When rock-salt InSe (+1.5% isotropic strain within the (001) plane) is calculated with PBEsol+SOC, the density of states within about 0.2 eV of the Fermi level is 0.480 states/eV per atom and the mean Fermi velocity is 8.563 10⁵ m/s. When SrNbO3 (P4/mbm) is calculated with HSE, the density of states within about 0.2 eV of the Fermi level is 0.213 states/eV per atom. When Nb₂W₃Ta₄ (P3̄m1) (cell parameters taken from Nb₂W₃Mo₄) is calculated with GGA-PBEsol, the density of states within about 0.2 eV of the Fermi level is 0.849 states/eV per atom. We ran GGA-PBEsol on Mn₂P (P4/nmm) (cell parameters taken from Mn₂As) and found that its density of states within about 0.2 eV of the Fermi level is 0.599 states/eV per atom, its spin polarisation near the Fermi level is -37.36 % and its largest spin moment on one atom is 3.018 μB. In experiments on Mn2P (P-62m), the ordered moment is 0.84 μB (for Mn, the largest, on two thirds of the pyramidal Mn, by neutron diffraction, on a polycrystal).